Within WC, AlB$_{2}$N$_{3}$(1 0 0) (I$\bar{4}$m2) (slab thickness = 8.1 Å) is found to have a conduction band minimum below the vacuum level of 3.95 eV.

The (110) surface of zinc-blende InP (F-43m) (10.3 Å film) was studied in DFT (LDA), where its conduction band minimum below the vacuum level equals 4.41 eV. Experiment gives the (110) surface of InP (F-43m) an electron affinity of 4.4 eV ((110) face, derived from the photoelectric threshold).

A sheet of alpha-mercurous molybdate (2-layer-thick film) was studied in DFT-r2SCAN, where its conduction band minimum below the vacuum level equals 4.74 eV.

Within DFT-PBEsol, aluminum nitride(1 1 0) (F$\bar{4}$3m) (slab thickness = 7.8 Å) is found to have a conduction band minimum below the vacuum level of 3.30 eV. As measured, AlN (wurtzite, P63mc) has an electron affinity of 1.9 eV (298 K).

Within PBE+D3(BJ), a sheet of WSSe (R3m) (4-layer-thick film) (remark: doubtful) is found to have a conduction band minimum below the vacuum level of 5.56 eV.

A sheet of InTe (R3m) (1 layer) was studied in PBE+D3(BJ), where its conduction band minimum below the vacuum level equals 3.86 eV.

Within DFT-HSE06, the (110) surface of zinc-blende HgSe (F-43m) (11.1 Å film) is found to have a conduction band minimum below the vacuum level of 4.88 eV.

Within HSE06@PBE, SnSiO$_{4}$(0 1 0) (Cmmm) (slab thickness = 9.8 Å) is found to have a conduction band minimum below the vacuum level of 5.44 eV.

Within PBE+D3(BJ), a sheet of In$_{2}$SeS (R3m) (2-layer-thick film) (remark: doubtful) is found to have a conduction band minimum below the vacuum level of 4.85 eV.

Within DFT-PBEsol, Al$_{5}$GaN$_{6}$(10$\bar{1}$0) (P31m) (slab thickness = 9.4 Å) is found to have a conduction band minimum below the vacuum level of 3.10 eV.

CuRbBr$_{3}$(0 1 0) (Pbcn) (slab thickness = 12.2 Å) was studied in DFT-r2SCAN (remark: not the ground state), where its conduction band minimum below the vacuum level equals 4.79 eV.

A sheet of ZnSnSSe (R3m) (3-layer-thick film) was studied in DFT (LDA) (remark: doubtful), where its conduction band minimum below the vacuum level equals 4.08 eV.

A sheet of hafnium trisulfide (P2$_{1}$/m) (2-layer-thick film) was studied in DFT-r2SCAN, where its conduction band minimum below the vacuum level equals 4.75 eV.

Within PBE+D3(BJ), AgLi$_{2}$Br$_{3}$(0 1 0) (C2/m) (slab thickness = 18.0 Å) is found to have a conduction band minimum below the vacuum level of 3.30 eV.

The (110) surface of HfTiO4 (I41md) (9.4 Å film) was studied in HSEsol, where its conduction band minimum below the vacuum level equals 4.18 eV.

The (11-20) surface of Al2NP (R3m) (3.5 Å film) was studied in DFT-PBEsol, where its conduction band minimum below the vacuum level equals 3.31 eV.

Within PBE0, ferrous metasilicate(0 0 1) (C2/c) (slab thickness = 9.9 Å) is found to have a conduction band minimum below the vacuum level of 4.19 eV.

A (11-20) film of B2NP (about 7 Å thick (on the ordered crystal's own axes), with Sb for the outermost P) was studied in HSE06@PBE, where its conduction band minimum below the vacuum level equals 3.57 eV.

Within PBE+D3, Al$_{3}$Ga$_{2}$P$_{2}$As$_{3}$(1 0 0) (Imm2) (slab thickness = 7.9 Å) is found to have a conduction band minimum below the vacuum level of 4.06 eV.

Within DFT-PBE, Ga$_{3}$In$_{2}$As$_{5}$(11$\bar{2}$0) (R3m) (slab thickness = 8.2 Å) is found to have a conduction band minimum below the vacuum level of 3.88 eV.

Within DFT-PBEsol, the (010) surface of SnGeTe2 (Cm) (6.4 Å film) is found to have a conduction band minimum below the vacuum level of 4.26 eV.

Within DFT (LDA), a sheet of β-GaSe (P63/mmc) (2 layers) is found to have a conduction band minimum below the vacuum level of 4.13 eV. As measured, GaSe (phase not stated) has an electron affinity of 3.35 eV.

Within HSE06@PBE, a sheet of BiSbTe3 (C2/m) (1 layer) is found to have a conduction band minimum below the vacuum level of 4.03 eV.

Within PBE+D3(BJ), AlGa$_{2}$PAs$_{2}$(11$\bar{2}$0) (P3m1) (slab thickness = 6.0 Å) is found to have a conduction band minimum below the vacuum level of 4.77 eV.

Within DFT (LDA), a sheet of Hf4ZrSe10 (C2/m) (2 layers) is found to have a conduction band minimum below the vacuum level of 5.38 eV.

LaNaOSe(11$\bar{2}$0) (R3m) (slab thickness = 12.0 Å) was studied in DFT-r2SCAN, where its conduction band minimum below the vacuum level equals 2.03 eV.

A sheet of BiSb$_{3}$Se$_{2}$Te$_{4}$ (Cm) (1 monolayer) was studied in PBE+D3(BJ), where its conduction band minimum below the vacuum level equals 4.27 eV.

The (110) surface of Ti2N2O (Cmc21) (10.3 Å film) was studied in DFT-PBE, where its conduction band minimum below the vacuum level equals 2.57 eV.

The (11-20) surface of CdZnTe2 (P3m1) (9.0 Å film) was studied in HSE06@PBE, where its conduction band minimum below the vacuum level equals 3.47 eV.

Within DFT-PBEsol, HgK$_{2}$O$_{2}$(1 0 0) (I4/mmm) (slab thickness = 5.8 Å) is found to have a conduction band minimum below the vacuum level of 2.52 eV.

Within DFT-r2SCAN, antimony on the vanadium site in a sheet of vanadium tetrafluoride (1 out of 4) is found to have a conduction band minimum below the vacuum level of 6.66 eV.

Within HSE06@PBE, the (001) surface of NaBiF6 (Fm-3m) (4.3 Å film) is found to have a conduction band minimum below the vacuum level of 6.06 eV.